DFT results

With LDA, we obtain for Ag₂Li₃F₅ (I4/mmm) (under 6 GPa) a volume of 9.3 Å³/atom. With PET-OMat-S (machine-learned potential), we obtain for NiTeSe (P3m1) a volume of 20.4 Å³/atom. Calculations on Sn₃GeO₈ (Immm) with PBEsol yield a volume of 11.5 Å³/atom. With r²SCAN, we obtain for ScInN₂ (R-3m) a volume of 12.0 Å³/atom. With PBE, we obtain for BaCo₂Bi₂O (P4/mmm) ((001) biaxial strain, ε = -1.5%) a volume of 22.4 Å³/atom. With revPBE, we obtain for PtWO₄ (P2/c) a volume of 12.5 Å³/atom. With PBEsol, we obtain for AgGaSn (I4mm) ((001) biaxial strain, ε = -1%) a volume of 19.8 Å³/atom. Calculations on Ti₅C₂N₃ (C2/m) ((001) biaxial strain, ε = +0.5%) with PET-OMat-S (machine-learned potential) yield a volume of 9.9 Å³/atom. With PBE+D3(BJ), we obtain for HfSSe (P3m1) a volume of 22.9 Å³/atom. With PBE+U, we obtain for Sr₄FeV₂O₁₀ (I4/mmm) a volume of 12.8 Å³/atom. Calculations on In₂GaYN₄ (Pm) (under 1.5 GPa) with optB88-vdW yield a volume of 15.4 Å³/atom. Calculations on InAuO (Cmme) with PBE yield a volume of 21.8 Å³/atom. With PBE, we obtain for Cd₂SnMgO₄ (Pmm2) ((001) biaxial strain, ε = +0.8%) a volume of 16.5 Å³/atom. With PBE, we obtain for HfSiCSn (Pmm2) a volume of 18.5 Å³/atom. With GFN1-xTB (tight binding), we obtain for InN (F-43m) a volume of 17.4 Å³/atom. In experiments on InN (P63mc), the volume is 15.39 Å³/atom (diffraction). Calculations on Mg₂Cd₃SeTe₄ (Cm) (under uniaxial strain of -1.5% in the [010] direction) with PET-OMat-S (machine-learned potential) yield a volume of 33.9 Å³/atom. Calculations on ZrTi₃O₈ (C222) ((100) biaxial strain, ε = +2.4%) with PET-OMat-S (machine-learned potential) yield a volume of 12.7 Å³/atom. Calculations on ZrBr (R-3m) ((0001) biaxial strain, ε = +2.4%) with vdW-DF-cx yield a volume of 25.2 Å³/atom. Measurements on unstrained ZrBr (R-3m) find a volume of 24.86 Å³/atom (diffraction). Calculations on SrCaHfAlO₆ (F-43m) with MACE-MPA-0 (machine-learned potential) yield a volume of 12.4 Å³/atom. With r²SCAN, we obtain for Ag₂PbGeO₄ (P-3m1) (under 4 GPa) a volume of 14.6 Å³/atom. Calculations on HfTiS₄ (Pc) with MACE-MPA-0 (machine-learned potential) yield a volume of 18.6 Å³/atom. With PBEsol, we obtain for Pb₄STe₃ (Pm) a volume of 31.6 Å³/atom. With PBE, we obtain for Ru₂Rh₃CoAl₆ (Pmmm) (under uniaxial strain of -1% in the [001] direction) a volume of 13.2 Å³/atom. Calculations on SnTiSSe₃ (P3m1) with PET-MAD-S 1.6+D3(BJ) (machine-learned potential) yield a volume of 23.3 Å³/atom.